{"compound": "BaZrAs2", "space_group": "R-3m", "method": "r2SCAN meta-GGA", "density [g/cm3]": 5.82, "energy above the convex hull of competing phases [meV atom⁻¹]": -14, "cohesive energy [eV per atom]": 4.70, "DOS(E_F) [per eV per atom]": 0.12}
{"compound": "CsRbNi18In16Sb4", "space_group": "R3m", "method": "r²SCAN+rVV10", "density [g/cm3]": 7.89, "energy above the convex hull of competing phases [meV atom⁻¹]": 32, "cohesive energy [eV per atom]": 3.83, "DOS(E_F) [per eV per atom]": 0.43}
{"compound": "orthorhombic V5W4S", "space_group": "Cmcm", "method": "DFT (PBEsol)", "net magnetization [Bohr magnetons per atom]": 0.0}
{"compound": "NbW2B3", "space_group": "Cmcm", "method": "r2SCAN meta-GGA", "density [g/cm3]": 12.81, "energy above the convex hull of competing phases [meV atom⁻¹]": 2, "cohesive energy [eV per atom]": 7.37, "DOS(E_F) [per eV per atom]": 0.31}
{"compound": "hexagonal cesium platinide", "space_group": "P6_3/mmc", "method": "r²SCAN+rVV10", "density [g/cm3]": 7.05, "cohesive energy [eV per atom]": 2.64}
{"compound": "tetragonal RbIrGa4Ge2(100)", "space_group": "P4/mmm", "method": "r2SCAN meta-GGA", "electron work function [eV]": 4.0}
{"compound": "tetragonal Mg31Zn8RuO40", "space_group": "P4/m", "method": "r2SCAN meta-GGA", "formation energy [eV per atom]": -2.6}
{"compound": "zircon-type scandium vanadate", "method": "HSE06 hybrid DFT", "theoretical E_g [eV]": 4.2, "experimental value": "optical gap 3.49 eV (77 K, lowest band of the luminescence excitation spectrum)"}
{"compound": "Cd3Sb2Br6", "space_group": "R-3m", "method": "vdW-DF3-opt2", "density [g/cm3]": 5.33, "energy above the convex hull of competing phases [meV atom⁻¹]": 23}
{"compound": "orthorhombic Y6ZnS4", "space_group": "Cmcm", "method": "r2SCAN meta-GGA", "shear modulus G [GPa]": 45, "modulus of elasticity in tension [GPa]": 114}
{"compound": "monoclinic MgIn14RuO24", "space_group": "C2", "method": "r2SCAN meta-GGA", "remark": "the magnetic order is undecided", "net magnetization [Bohr magnetons per atom]": 0.1}
{"compound": "half-Heusler MnIrSb(210)", "method": "r2SCAN meta-GGA", "electron work function [eV]": 4.6}
{"compound": "monoclinic SrCaU2O8", "space_group": "C2/m", "system": "manganese dopant on a calcium site", "method": "r²SCAN, against HSE06's band edges", "depth of the donor charge transition level from the CBM [eV]": 1.72, "deepest defect transition level, from the nearer of the VBM and CBM [eV]": 1.72}
{"compound": "AlB2-type VB2", "space_group": "P6/mmm", "method": "r2SCAN meta-GGA", "V/N [Å³/atom]": 8, "experimental value": "volume 7.82 Å³/atom (diffraction)"}
{"compound": "cubic FeHfTe", "space_group": "F-43m", "method": "r²SCAN+rVV10", "density [g/cm3]": 11.14, "energy above the convex hull of competing phases [meV atom⁻¹]": 249, "cohesive energy [eV per atom]": 5.08}
{"compound": "hexagonal KSc2Hf4B10O2", "space_group": "P-6m2", "method": "r2SCAN meta-GGA", "net magnetization [Bohr magnetons per atom]": 0.0}
{"compound": "monoclinic Ni37B36(001)", "space_group": "C2", "system": "no spin", "method": "r2SCAN meta-GGA", "surface energy per unit area [J/m2]": 1.6}
{"compound": "trigonal CsSiC3", "space_group": "P-3m1", "method": "r2SCAN meta-GGA", "formation energy [eV per atom]": 0.0}
{"compound": "tetragonal Li2Pd2Cu(001)", "space_group": "I4/mmm", "method": "r2SCAN meta-GGA", "surface energy per unit area [J/m2]": 0.4}
{"compound": "orthorhombic Ge2Si5H2(102)", "space_group": "Aem2", "method": "r²SCAN+D4", "remark": "may be polar", "surface energy per unit area [J/m2]": 0.8}
{"compound": "BaMn3Co8Ge3As2", "space_group": "P-4m2", "method": "r2SCAN meta-GGA", "incompressibility [GPa]": 97}
{"compound": "orthorhombic HgBeF4", "space_group": "Cmcm", "method": "HSE06 hybrid DFT", "theoretical E_g [eV]": 4.6}
{"compound": "cubic NaBa8Al12SbO24", "space_group": "Pm-3m", "method": "r2SCAN meta-GGA", "formation energy [eV per atom]": -3.1}
{"compound": "Pd3AsS5", "space_group": "P212121", "method": "r2SCAN meta-GGA", "net magnetization [Bohr magnetons per atom]": 0.0}
{"compound": "orthorhombic Sr2BiAlS5(100)", "space_group": "Pnma", "method": "r²SCAN+rVV10", "surface energy per unit area [J/m2]": 0.5}
{"compound": "trigonal CsLa3Hf4Sb2Te2O24", "space_group": "P-3", "method": "r2SCAN meta-GGA", "V/N [Å³/atom]": 16}
{"compound": "hexagonal BaAlGe(11-22)", "space_group": "P-6m2", "method": "r2SCAN meta-GGA", "surface energy per unit area [J/m2]": 0.7}
{"compound": "Cs3Ir4P4", "space_group": "I4/mmm", "method": "r²SCAN+rVV10", "theoretical E_g [eV]": 0.0}
{"compound": "monoclinic LiHg2AlO4", "space_group": "P2/c", "method": "r2SCAN meta-GGA", "area-weighted mean surface energy from the Wulff construction [J/m2]": 0.48, "proportion of the equilibrium particle surface occupied by the dominant facet type [%]": 60, "Wulff shape flatness": 1.03, "elongation of the Wulff shape": 2.6, "sphericity of the Wulff shape": 0.79, "energy of formation of a 5 nm nanocrystal [eV per atom]": -1.531}
{"compound": "tetragonal Ga4RhN5(001)", "space_group": "P-4m2", "method": "r2SCAN meta-GGA", "surface energy per unit area [J/m2]": 1.3}
{"compound": "Ta3Re3O", "space_group": "Fd-3m", "system": "(111) surface", "method": "r2SCAN meta-GGA", "surface energy per unit area [J/m2]": 2.3}
{"compound": "Sr8Ca8Y7Ru8O45(BO3)", "space_group": "P1", "method": "r2SCAN meta-GGA", "net magnetization [Bohr magnetons per atom]": 0.0}